Within r2SCAN+U, F2 Na1 O4 S1 V1 (P2_1/c) is found to have a heat of formation of -2.3 eV per atom. Al1 Ga1 Sb2 Se2 Zn2 (P2_1) was studied in HSE06, where its theoretical band-gap energy equals 1.9 eV. CaCO3·5H2O (Cc) was studied in r2SCAN+rVV10, where its incompressibility equals 24 GPa. Within r2SCAN, Ca1 H18 Ru3 Sr5 (Imm2) is found to have a heat of formation of -0.7 eV per atom. Within a test of r2SCAN+U's magnetic order (no splitting calculated), MnSiO3 (P21/c) (remark: not an altermagnet) is found to have a mean AM spin splitting at the HSE06 level of 0.000 eV. Within r2SCAN+rVV10, Cl3 Cr1 H4 N1 (Cc) is found to have a heat of formation of -1.0 eV per atom. Within r2SCAN+rVV10, Al1 As3 V2 (P6_3/mcm) is found to have a mass density of 5.71 g cm⁻³, an energy relative to competing phases of 170 meV atom⁻¹, a cohesive energy (E_coh) of 4.28 eV per atom and a D(E_F) of 0.77 per eV per atom. Within r2SCAN, kyanite (Al2SiO5) is found to have a volume per atom of 9 A^3/atom. Experimentally, it has a volume of 9.17 Å³/atom (diffraction). Within r2SCAN+U, Ga1 O6 Sc2 Ti1 (R-3) is found to have a volume per atom of 13 A^3/atom. Within r2SCAN, Mo1 N4 W1 (Pmma) is found to have a volume per atom of 9 A^3/atom. Within r2SCAN, NbWCo2 (P-3) is found to have a volume per atom of 14 A^3/atom. Within r2SCAN+U, Mo4O3(PO4)2 (P-1) is found to have a theoretical E_g^dir of 3.00 eV. Within r2SCAN, double perovskite Cs2InSbCl6(111) surface is found to have an ionization potential (IP) of 4.7 eV. Within LAK, Sr4SiP4 (P-43n) is found to have a volume per atom of 27 A^3/atom. Pa2Sn4O9 (I4/m) was studied in r2SCAN, where its mass density equals 6.49 g cm⁻³, its energy relative to competing phases equals 54 meV atom⁻¹ and its cohesive energy (E_coh) equals 5.91 eV per atom. Within r2SCAN+rVV10, Cu1 Ni3 Te8 V4 (Pm) is found to have a heat of formation of -0.4 eV per atom. Au1 Bi1 Eu1 O6 Y1 (P1) was studied in r2SCAN (remark: the magnetic order is undecided), where its magnetic moment equals 0.0 μB/atom. O4 Ti1 Zr1 (P2/c) was studied in AFQMC on cohesion (against r2SCAN), where its ΔE_coh (AFQMC − DFT) equals 0.01 eV per atom. Within r2SCAN, B6 Nb4 Rh3 (Cc) is found to have a heat of formation of -0.6 eV per atom. Within r2SCAN, Ca1 F2 La1 Na2 O10 V4 (Pm) is found to have a magnetic moment of 0.0 μB/atom. Within r2SCAN+rVV10, N1 O1 P1 Th2 (P3m1) is found to have a theoretical E_g^dir of 1.73 eV. Pd1 Se2 V1 (C2/m) was studied in r2SCAN, where its mass density equals 7.23 g cm⁻³, its energy relative to competing phases equals 149 meV atom⁻¹, its cohesive energy (E_coh) equals 4.06 eV per atom and its D(E_F) equals 0.67 per eV per atom. Ni1 Sb5 V3 (C2/m) was studied in r2SCAN+rVV10, where its mass density equals 7.48 g cm⁻³, its energy relative to competing phases equals 173 meV atom⁻¹, its cohesive energy (E_coh) equals 3.83 eV per atom and its D(E_F) equals 0.48 per eV per atom. S1 Sb2 Se2 Te1 Tl2 (P-1) was studied in vdW-DF-cx, where its magnetic moment equals 0.0 μB/atom. Within r2SCAN, cubic perovskite LaCuO3(110) surface is found to have a workfunction of 5.9 eV. Co1 Lu1 Tl2 (Pmma) was studied in r2SCAN (remark: the magnetic order is undecided), where its magnetic moment equals 0.4 μB/atom. Within r2SCAN, Ca1 Ge1 N3 P1 (Pna2_1) is found to have a heat of formation of -0.8 eV per atom. Fe1 Ni2 (Cmcm) was studied in r2SCAN, where its magnetic moment equals 1.4 μB/atom. In the lab, Fe1 Ni2 (alloy, Fm-3m) shows a saturation moment per atom of 1.444 μB (2 K, SQUID). Within r2SCAN+rVV10, C1 Mn5 P2 (Pnma) (non-spin-polarized) is found to have a mass density of 7.11 g cm⁻³, a cohesive energy (E_coh) of 4.06 eV per atom and a D(E_F) of 1.026 per eV per atom. Cu5 O4 Sc1 (P2/c) was studied in r2SCAN, where its magnetic moment equals 0.0 μB/atom. Within LAK, Cs3 Na2 P3 Si1 (Cmce) is found to have a mass density of 3.50 g cm⁻³ and an energy relative to competing phases of 1 meV atom⁻¹. TiMo6Se6S2 (R-3) was studied in r2SCAN, where its incompressibility equals 73 GPa.